Zr2CrAg (P4/mmm)
functional: PBEsol+DMFT
theoretical band gap E_g: 0.0 eV

wolframite-type MoMgO4 (P2/c, monoclinic)
functional: AM05
theoretical band gap E_g: 2.5 eV
lab value: MoMgO4 (C2/m): optical gap = 4.97 eV (the energy at which the edge's Urbach tails converge, from 100 to 500 K, by optical absorption, on a single crystal)

Zn5BeSe2Te4 (P3m1, trigonal)
functional: r2SCAN
theoretical band gap E_g: 1.3 eV

Ga2In4P5As (P3m1, trigonal), uniaxial strain ∥ [1-100]: +1.5%
functional: GW (G0W0 from HSE06)
theoretical band gap E_g: 1.0 eV